Computed values

According to rVV10, an isolated sheet of AsP in P2₁/m, No. 11 (1-layer) has a calculated smallest direct gap of 1.640 eV. When bulk AsP (alloy, Cmce) is measured, the band gap is 0.23 eV (FTIR absorption).
At the HSE level, an isolated sheet of PtS₂ in Pbca, No. 61 (thickness of 2 layers) shows a calculated smallest direct gap of 2.781 eV.
According to r²SCAN, the BaTiS₄(001) surface in C2/c, No. 15 (11.1 Å thick) has a calculated smallest direct gap of 1.677 eV.
At the r2SCAN+rVV10 level, an isolated sheet of GeBi₂Se₄ in R3m, No. 160 (1-layer) shows a calculated smallest direct gap of 0.631 eV.
According to HISS, the Mg₃S₂Se(010) surface in Immm, No. 71 (13.2 Å thick) has a calculated smallest direct gap of 3.952 eV.
At the LDA level, the Gd2S3-type Sc₂O₃(100) surface (8.4 Å thick) shows a calculated smallest direct gap of 2.663 eV. Experiment gives bulk Sc2O3 (Ia-3) a band gap of 5.9 eV (single crystal).
According to HSE, the KScSeTe(11-20) surface in R3m, No. 160 (6.1 Å thick) has a calculated smallest direct gap of 1.929 eV.
At the HSE level, the ordered In₀.₂Ga₀.₂Al₀.₆Sb(11-20) surface in R3m, No. 160 (8.8 Å thick) shows a calculated smallest direct gap of 1.734 eV.
According to r²SCAN, the Tl₂ZrF₆(10-10) surface in P-3m1, No. 164 (21.0 Å thick) has a calculated smallest direct gap of 5.659 eV.
According to HSE12s+SOC, the ordered ZnS₀.₇₅Te₀.₂₅(11-20) surface in R3m, No. 160 (5.9 Å thick) has a calculated smallest direct gap of 2.901 eV.
At the HISS level, the (100) surface of Ba2HgSbBi in Cmc21 (4.9 Å film) shows a calculated smallest direct gap of 1.482 eV.
At the GGA-PBEsol level, a (010)-oriented film of CaInBr₃ (thickness ~14 Å, Tl replacing the outermost In atoms) shows a calculated smallest direct gap of 3.089 eV.